Simulation summary

Crystal  Symmetry  System  experiment  Method  Remark  Highest phonon wavenumber at q = 0 (without LO–TO splitting) [cm-1]
orthorhombic ZrSn₂C₃  Imm2, No. 44  -  -  PET-OMat-S (machine-learned potential)  without LO-TO splitting  617
cubic HgGa₇  Fm-3m, No. 225  -  -  DFT (PBEsol)  without LO-TO splitting  152
NiAs-type NbS  P6₃/mmc, No. 194  +2% axial strain in the [1-100] direction  -  optB88-vdW  without LO-TO splitting  369
trigonal InGaAlN₃  P3m1, No. 156  pressure: 10 GPa  -  DFT (r2SCAN)  without LO-TO splitting  813
orthorhombic ordered In₀.₂₅Al₀.₇₅P  Amm2, No. 38  pressure: 3 GPa  -  DFT (r2SCAN)  without LO-TO splitting  456
orthorhombic Nb₂BC  Amm2, No. 38  -  -  DFT (r2SCAN)  without LO-TO splitting  603
Nb2CuGe  P4/mmm  -  -  HSEsol  without LO-TO splitting  286
tetragonal NaPtPS₄  I4/mcm, No. 140  pressure: 0.5 GPa  -  DFT (r2SCAN)  without LO-TO splitting  578
CdZnSi2As4  I-4  +2% biaxial strain in the (100) plane, other dimensions held  -  DFT (PBEsol)  without LO-TO splitting  369
tetragonal Ta₂NbC₂Si  I4mm, No. 107  -  -  DFT (PBEsol)  without LO-TO splitting  675
tetragonal Sr₃PbSe₄  P4/mmm, No. 123  (001) biaxial strain, ε = -1%  -  DFT (r2SCAN)  without LO-TO splitting  156
trigonal MgPbSnS₃  P3m1, No. 156  -  -  PET-OMat-S (machine-learned potential)  without LO-TO splitting  266
cubic Fe₃PdP  Pm-3m, No. 221  -  -  DFT (PBEsol)  without LO-TO splitting  588
trigonal ordered In₀.₃₇₅Ga₀.₆₂₅Se₀.₆₂₅S₀.₃₇₅  P3m1, No. 156  pressure: 4 GPa  -  rVV10  without LO-TO splitting  318
orthorhombic Fe₆Al₃VSi₂  Cmmm, No. 65  -0.8% axial strain in the [001] direction  -  PET-OMat-S (machine-learned potential)  without LO-TO splitting  402
monoclinic MoNbRuCu  P2/m, No. 10  -  -  MACE-MPA-0 (machine-learned potential)  without LO-TO splitting  229
cubic RuRh₂In  Fm-3m, No. 225  -  -  DFT (r2SCAN)  without LO-TO splitting  190
monoclinic ordered Al₀.₅Ga₀.₅S  Cm, No. 8  -  -  PET-OMat-S+D3(BJ) (machine-learned potential)  without LO-TO splitting  468
rhombohedral CuSnAsTe  R3m, No. 160  -  -  hybrid DFT (HSE06)  without LO-TO splitting  224
hexagonal ordered ScSe₀.₅S₀.₅  P6₃/mmc, No. 194  -  -  MACE-MPA-0 (machine-learned potential)  without LO-TO splitting  304
monoclinic BaCa₃MgTe₅  Cm, No. 8  -  -  PET-OMAD-S+D3(BJ) (machine-learned potential)  without LO-TO splitting  221
orthorhombic AgAuSn₈  C222, No. 21  -  -  MACE-MPA-0 (machine-learned potential)  without LO-TO splitting  127
trigonal PbSe  P3m1, No. 156  -  PbSe (Fm-3m): zone-centre TO phonon = 44 cm⁻¹ (300 K)  DFT (LDA)  without LO-TO splitting  116
rhombohedral Ba₂CdTeO₆  R-3, No. 148  -  Ba2CdTeO6 (Fm-3m): highest zone-centre phonon = 745 cm⁻¹ (powder, Raman)  DFT (r2SCAN)  without LO-TO splitting  726
Ni2AuGa  P4/mmm  +1.2% biaxial strain in the (001) plane  -  hybrid DFT (HSE06)  without LO-TO splitting  235
Heusler HfPd₂Sn  -  (001) biaxial strain, ε = +0.8%  -  DFT (r2SCAN)  without LO-TO splitting  149
rhombohedral Pb₃Ge₁₁  R3m, No. 160  -  -  DFT (r2SCAN)  without LO-TO splitting  270
rhombohedral ordered Mg₀.₂₅Zn₀.₇₅Se  R3m, No. 160  at the lattice parameters of CdZn₃Se₄  -  hybrid DFT (HSE06)  without LO-TO splitting  308
rhombohedral Ba₂IrCu  R3m, No. 160  under biaxial strain of +1.5% in the (0001) plane, other dimensions fixed  -  DFT (r2SCAN)  without LO-TO splitting  166
orthorhombic LaLuCo₂Si₂  Imma, No. 74  +1.2% axial strain in the [100] direction  -  PET-OMat-S (machine-learned potential)  doubtful: it relaxed to a cell whose proportions differ from the given one's by over 8%; without LO-TO splitting  355
monoclinic AsSeCl  C2/m, No. 12  pressure: 4 GPa  -  rVV10  without LO-TO splitting  271
orthorhombic BaAgZn₂Ga  Imm2, No. 44  pressure: 3 GPa  -  DFT (PBEsol)  without LO-TO splitting  193